Computed values

crystal	space group	case	method	remark	volume per atom [Å^3/atom]	experiment
SnCdCu$_2$O$_4$	#12	ε$_{biax}$ = -1.5% in the (001) plane	PBE+U+D3(BJ)	-	14.2	-
BiNbLi$_2$O$_6$	#146	-	DFT (PBE)	-	12.3	-
β-Ag2Te	P21/c	-4.5% biaxial strain in the (010) plane	MACE-MPA-0 (machine-learned potential)	-	22.7	unstrained Ag2Te (P21/c): volume 22.58 Å³/atom (295 K, diffraction)
CuAg$_2$Co	#10	ε$_{biax}$ = -1.6% in the (010) plane	EAM (force field)	-	14.4	-
AlGaNAs	#25	-	DFT (PBEsol)	-	16.0	-
MoHf$_3$N$_4$	#31	+2.4% strain applied along the [001] axis	PET-MAD-S 1.6 (machine-learned potential)	-	11.5	-
fcc elemental iron	#225	-	AM05	not the ground state; doubtful	9.8	volume 11.58 Å³/atom (diffraction)
CoFe$_2$V	#123	-0.75% strain applied along the [100] axis	MACE-MPA-0 (machine-learned potential)	-	11.9	-
NiCoO$_2$	#10	-	rigid-ion Morse (force field)	doubtful	9.4	-
ordered Ga$_{0.5}$Al$_{0.5}$P	#8	ε$_{biax}$ = +3% in the (010) plane	GFN1-xTB (tight binding)	-	22.9	-
FeV$_3$Zn$_2$O$_8$	#12	-	PBE+U	-	11.2	-
TaAlLiP$_3$	#40	-	DFT (PBEsol)	-	19.3	-
InLiO	P4/mmm	-	DFT (PBE)	-	14.1	-
cassiterite (tin(IV) oxide)	-	ε$_{biax}$ = -1% in the (110) plane	DFT (PBEsol)	-	11.9	unstrained SnO2 (P42/mnm): volume 11.91 Å³/atom (diffraction)
CuPt-ordered InSb$_{0.5}$As$_{0.5}$	-	ε$_{biax}$ = +2.4% in the (0001) plane	PET-OMat-S (machine-learned potential)	-	34.3	-
Cd$_2$SrSi$_2$	#164	-	DFT (r2SCAN)	-	25.4	-
CaBa$_3$N$_2$O	#123	-	DFT (PBEsol)	-	23.8	-
4H-Ge	P63/mmc	-	GFN1-xTB (tight binding)	-	24.4	Ge (Fd-3m): volume 22.63 Å³/atom (diffraction)
NiPtFe$_2$	#25	ε$_{biax}$ = -1.5% in the (010) plane	DFT (LDA)	-	11.6	-
HAsTe3	R-3	at 2 GPa	vdW-DF	-	25.4	-
Ga$_6$Fe$_6$Hf	#71	ε$_{biax}$ = +1.5% in the (001) plane	PET-OMat-S (machine-learned potential)	-	14.1	-
InCu$_3$	#164	under 2 GPa pressure	PET-OMAD-S (machine-learned potential)	-	14.1	-
MgW	Cmmm	-1.5% biaxial strain in the (001) plane	SCAN	-	16.0	unstrained MgW (P2/c): volume 32.58 Å³/atom (diffraction)
CuAu-ordered copper indium selenide	-	ε$_{biax}$ = -2% in the (001) plane	PBEsol+D3	-	23.7	unstrained CuInSe2 (I-42d): volume 24.26 Å³/atom (diffraction)
tetragonal NdPd2As2	I4/mmm, no. 139	-	SevenNet-l3i5 (machine-learned potential)	-	19.5	-
ordered Sn$_{0.5}$Ge$_{0.25}$Si$_{0.25}$	#12	-	DFT (PBE)	-	28.6	-
ZrCo2	Fd-3m	-	WC	-	13.2	volume 13.89 Å³/atom (diffraction)
SnPb$_5$Se$_6$	#10	ε$_{biax}$ = -0.8% in the (010) plane	PET-OMat-S (machine-learned potential)	-	29.4	-
AlB3N4	P-6m2	-	DFT (LDA)	-	10.0	-
ordered Cd$_{0.25}$Hg$_{0.25}$Zn$_{0.5}$S	#1	Cm-ordered, unlike-pair fraction 46%	PET-OMat-S (machine-learned potential)	-	23.3	-
Ni$_3$Ta	#59	+0.5% strain applied along the [001] axis	SevenNet-0 (machine-learned potential)	-	12.3	unstrained Ni3Ta (Pmmn): volume 12.22 Å³/atom (diffraction)
MnV	#221	-	DFT (PBEsol)	-	11.4	volume 12.19 Å³/atom (diffraction)